First-principles data

| Compound | Space group | Case | Method | Remark | Result | experiment |
|---|---|---|---|---|---|---|
| C5 Ge3 Si8 | Cm, no. 8 | [001] axis strained uniaxially by +2.4% | r²SCAN | - | volume 13.8 Å³ per atom | - |
| ordered Cd₀.₅Zn₀.₅Te | P-4m2, no. 115 | [001] axis strained uniaxially by -1.6% | GGA-PBE | - | lattice constant a 4.538 Å; lattice constant c 6.337 Å; density 5.509 g/cm³; mean distance to the nearest neighbour 2.733 Å; shortest distance from Zn to its first shell of neighbours 2.697 Å; longest distance from Zn to its first shell of neighbours 2.697 Å | - |
| C1 O4 Sn1 | Cc, no. 9 | - | HSE06@PBE | - | calculated smallest direct gap 3.471 eV | - |
| B1 Ga1 P2 | R3m, no. 160 | - | SevenNet-0 (machine-learned potential) | without LO-TO splitting | highest zone-center phonon frequency 595 cm⁻¹ | - |
| CsPbCl₃ (cesium lead chloride) | I4/mcm, no. 140 | - | HSE | - | calculated band gap 3.15 eV | - |
| C6 Hf5 Nb1 | C2/m, no. 12 | (001) plane strained biaxially by -1% | GGA-PBEsol | - | density of states within about 0.4 eV of the Fermi level 0.189 states/eV per atom | - |
| F2 H1 P1 | P2₁2₁2₁, no. 19 | (001) plane strained biaxially by -0.75% | rev-vdW-DF2 | - | volume 13.2 Å³ per atom | - |
| ordered WSe₀.₇₅Te₁.₂₅ | Pm, no. 6 | - | PBE+D3(BJ) | - | density of states within about 0.4 eV of the Fermi level 0.269 states/eV per atom | - |
| Hf2Zn | I4/mmm | - | r²SCAN | - | density of states within about 0.2 eV of the Fermi level 0.645 states/eV per atom; mean Fermi velocity 4.321 10⁵ m/s | - |
| ThCr2Si2-type LuIr₂Si₂ | - | - | GGA-PBE | - | density of states within about 0.2 eV of the Fermi level 0.332 states/eV per atom | - |
| Sr2HfSnO6 | Fm-3m | - | r2SCAN+D3(BJ)-ATM | doubtful | hole mass (harmonic mean over directions) 1.212 m_e | - |
| Li4 O5 Te1 | P-1, no. 2 | -4.5% biaxial strain in (010), no Poisson relaxation | PBE0@PBE | - | calculated smallest direct gap 5.980 eV | - |
| CuZnS2 | P-4m2 | - | GGA-PBEsol | - | elastic constant C13 78.42 GPa; elastic constant C33 107.8 GPa; elastic constant C44 36.39 GPa; Poisson's ratio (Hill average) 0.376; longitudinal speed of sound in a polycrystal 5.131 km/s; transverse speed of sound in a polycrystal 2.289 km/s | - |
| 3C-silver | - | P = 3 GPa | PBE+D3(BJ) | - | volume 16.4 Å³ per atom | Ag (Fm-3m) at ambient pressure: volume = 17.06 Å³/atom (diffraction) |
| ordered Ta₀.₅Nb₀.₅Co₃ | P-6m2, no. 187 | [1-100] axis strained uniaxially by +1.2% | GGA-PBEsol | - | lattice constant a 5.139 Å; lattice constant c 4.083 Å; density 11.25 g/cm³; mean distance to the nearest neighbour 2.448 Å; shortest distance from Nb to its first shell of neighbours 2.540 Å; longest distance from Nb to its first shell of neighbours 2.572 Å | - |
| Br1 I1 Ni1 | - | isolated sheet | PBEsol+U | doubtful | electron affinity 4.40 eV | - |
| BiOCl (bismuth chloride oxide) | P4/nmm, no. 129 | constrained to the YOCl lattice | GGA-PBE | - | mean electron effective mass 0.34 electron masses | - |
| In2 N2 Sr3 Zr3 | P-4m2, no. 115 | - | DFT-LDA | doubtful: it includes the strain energy of another functional's geometry | formation energy -0.70 eV per atom | - |
| ordered Si₀.₅Ge₀.₅ | Pmm2, no. 25 | - | r²SCAN | - | lattice constant a 3.923 Å; lattice constant b 3.925 Å; lattice constant c 16.63 Å; density 3.919 g/cm³; mean distance to the nearest neighbour 2.391 Å; shortest distance from Si to another atom 2.368 Å | - |
| Ag1 Al1 O8 Pt3 | R3m, no. 160 | - | MACE-MPA-0+D3(BJ) (machine-learned potential) | - | bulk modulus 150 GPa | - |
| Hf1 Nb1 Se8 Zr2 | Pmm2, no. 25 | - | GGA-PBE | - | formation energy -0.90 eV per atom | - |
| Co3GaN | Pm-3m | - | PET-OMat-S (machine-learned potential) | - | bulk modulus 187 GPa | - |
| CsAgF2 | P4/mmm | - | r2SCAN+D3(BJ) | - | volume 21.0 Å³ per atom | - |
| dhcp cobalt | P6₃/mmc, no. 194 | - | GGA-PBE | - | density of states within about 0.2 eV of the Fermi level 0.913 states/eV per atom; mean Fermi velocity 3.217 10⁵ m/s; spin polarisation near the Fermi level -65.93 %; largest spin moment on one atom 1.724 μB | Co (phase not stated): ordered moment = 1.71 μB (for Co, spin moment, 3d plus 4s, neutron diffraction) |